Computed values

Crystal & Space group & System & Functional & Result & experiment \\
\hline
MgSc2Ba & Fm-3m, #225 & - & HSE & DOS within ~0.2 eV of EF 1.771 states/eV per atom; average electron speed at the Fermi level 2.070 10⁵ m/s & - \\
ZrCo2Ge2 & I4/mmm, #139 & +0.8% biaxial strain in the (110) plane & r²SCAN-L & DOS within ~0.2 eV of EF 0.608 states/eV per atom & - \\
ZrIr2Cu & P4/mmm & - & DFT-LDA & DOS within ~0.2 eV of EF 0.800 states/eV per atom; average electron speed at the Fermi level 3.270 10⁵ m/s & - \\
L10 PtV & - & - & GGA-PBEsol & DOS within ~0.2 eV of EF 0.701 states/eV per atom; average electron speed at the Fermi level 4.540 10⁵ m/s & - \\
CuPtYLa & Amm2, #38 & - & optPBE-vdW & DOS within ~0.2 eV of EF 0.813 states/eV per atom; average electron speed at the Fermi level 3.808 10⁵ m/s & - \\
AlCu3 & Immm, #71 & on the lattice of Au3Al & DFT-LDA & DOS within ~0.2 eV of EF 0.343 states/eV per atom; average electron speed at the Fermi level 8.657 10⁵ m/s & - \\
Zn4YCa & F-43m, #216 & - & N12 & DOS within ~0.2 eV of EF 0.448 states/eV per atom & - \\
W2GeSi3 & P4mm, #99 & - & r²SCAN+SOC & DOS within ~0.2 eV of EF 0.086 states/eV per atom & - \\
AgNb2C & P63/mmc, #194 & - & HSE & DOS within ~0.2 eV of EF 0.394 states/eV per atom; G_VRH 59.38 GPa; Hill-averaged Young's modulus 158.3 GPa; stiffness matrix element C11 303.8 GPa; stiffness matrix element C12 106.4 GPa; stiffness matrix element C13 93.19 GPa & - \\
In2CaGe2 & P-3m1, #164 & - & HSE & DOS within ~0.2 eV of EF 0.073 states/eV per atom & - \\
W2AlRh & Pmm2 & - & r²SCAN+SOC & DOS within ~0.2 eV of EF 0.488 states/eV per atom; average electron speed at the Fermi level 4.140 10⁵ m/s & - \\
Ti4AuC2S & P-6m2 & - & OFR2 & DOS within ~0.2 eV of EF 0.612 states/eV per atom & - \\
MoSi2 (molybdenum disilicide) & Cmcm, #63 & - & r²SCAN+rVV10 & DOS within ~0.2 eV of EF 0.348 states/eV per atom & - \\
Heusler FeCo2Si & - & - & DFT-LDA & DOS within ~0.2 eV of EF 1.467 states/eV per atom; average electron speed at the Fermi level 1.861 10⁵ m/s; spin polarization ratio near the Fermi energy -71.29 %; largest local magnetic moment (spin contribution) 2.460 μ_B & ordered moment 2.6 μB (L2_1 full Heusler, for Fe, 300 K, XMCD at L2) \\
BaNiCu2 & R-3m & - & DFT-LDA & DOS within ~0.2 eV of EF 0.566 states/eV per atom; average electron speed at the Fermi level 4.494 10⁵ m/s & - \\
Nb2ZrC2 & R-3m, #166 & - & DFT-LDA & DOS within ~0.2 eV of EF 0.302 states/eV per atom & - \\
PtPbPO6 & P312 & - & r²SCAN+rVV10 & DOS within ~0.2 eV of EF 0.428 states/eV per atom & - \\
HfOsP & P-62m & on the lattice of TiOsP & r²SCAN & DOS within ~0.2 eV of EF 0.520 states/eV per atom & - \\
Al2LaSi2 & P-3m1, #164 & +3% biaxial strain in the (0001) plane, other dimensions held & PBEsol+SOC & DOS within ~0.2 eV of EF 0.395 states/eV per atom & - \\
ZnPtTi & Cmcm, #63 & on the lattice of HfPtZn & vdW-DF2 & DOS within ~0.2 eV of EF 0.750 states/eV per atom & - \\
FeMn3Hf2 & R-3m, #166 & +2% uniaxial strain along [0001] & vdW-DF-cx & DOS within ~0.2 eV of EF 1.004 states/eV per atom; spin polarization ratio near the Fermi energy -4.22 %; largest local magnetic moment (spin contribution) 1.405 μ_B & - \\
ScYSe2 & R3m, #160 & - & HISS & DOS within ~0.2 eV of EF 0.182 states/eV per atom; average electron speed at the Fermi level 3.060 10⁵ m/s & - \\
HfPdSi & C2/m & - & SOGGA & DOS within ~0.2 eV of EF 0.380 states/eV per atom; total-energy difference E − E_Pnma 95.27 meV atom⁻¹ & - \\
SnGe & Cm, #8 & - & optPBE-vdW & DOS within ~0.2 eV of EF 0.419 states/eV per atom; average electron speed at the Fermi level 5.983 10⁵ m/s & - \\